With DFT-HSE06, we obtain for InGaPSb [Pmm2] (remark: without LO-TO splitting) an ω$_{max}$(Γ) of 323 1/cm.
Calculations on barium calcium tungsten oxide [C2/m] (-2% uniaxial strain parallel to [001]) with DFT-r2SCAN (remark: without LO-TO splitting) yield an ω$_{max}$(Γ) of 840 1/cm. As measured, unstrained Ba2CaWO6 (I4/m) has a highest zone-centre phonon of 834 cm⁻¹ (powder, Raman).
With DFT-PBEsol, we obtain for InNi2Sn [P4/mmm] a lowest zone-center optical phonon frequency (negative if imaginary) of 40.69 1/cm.
With DFT-PBEsol, we obtain for AuAl$_3$P$_4$ [P3m1] a near-Fermi-level density of states (DOS, window half-width ≈ 0.2 eV) of 0.302 states/eV per atom, a Hill-averaged shear modulus G$_H$ of 26.97 GPa, a VRH Young's modulus of 73.48 GPa, a C$_{11}$ of 129.3 GPa, a C$_{12}$ of 65.12 GPa and a C$_{13}$ of 65.39 GPa.
Calculations on Ta$_2$V$_3$Mn [R$\bar{3}$m] (same cell size and shape as Zr$_2$V$_3$Mn) with DFT-r2SCAN (remark: without LO-TO splitting) yield an ω$_{max}$(Γ) of 356 1/cm.
Calculations on Hf$_3$Sb [Pm$\bar{3}$n] with DFT-HSE06 yield a ΔH$_f$ of -0.27 eV/atom.
With DFT-HSE06, we obtain for Cu2MnZrSe4 [Fmm2] a conduction-band effective mass of 0.59 m0.
With DFT (LDA), we obtain for YPdAu$_4$ [F$\bar{4}$3m] a near-Fermi-level density of states (DOS, window half-width ≈ 0.2 eV) of 0.545 states/eV per atom.